Calculated properties

compound & symmetry & functional & result & experiment \\
\hline
CsRbPdC₂ & P3m1 & HSE06 & calculated Eg (direct) 2.56 eV & - \\
dipotassium oxalate & Cmmm & HSE06 & calculated Eg (direct) 4.71 eV & - \\
TlTaBr₆ & C2/c & HSE06 & calculated Eg (direct) 2.66 eV; calculated band gap with SOC 2.48 eV & - \\
CsLiTe & P63/mmc & HSE06 & calculated Eg (direct) 2.74 eV; calculated density 3.93 g/cm^3 & - \\
Li3(N3)Br2 & C2 & r²SCAN & calculated Eg (direct) 5.33 eV & - \\
Ba₂BiNbO₆ & R3̄ & HSE06 & calculated Eg (direct) 3.14 eV & Ba2BiNbO6 (double perovskite, R-3): smallest direct gap = 3.24 eV (film, UV-vis transmission and reflection) \\
cotunnite-type calcium dichloride & Pnma & HSE06 & calculated Eg (direct) 6.58 eV & CaCl2 (Pnnm): band gap = 10.5 eV (single crystal, XPS and quantum yield) \\
NBT & R3̄ & r²SCAN & calculated Eg (direct) 2.56 eV & NaBiTi2O6 (alloy, R3c): band gap = 3.26 eV (diffuse reflectance) \\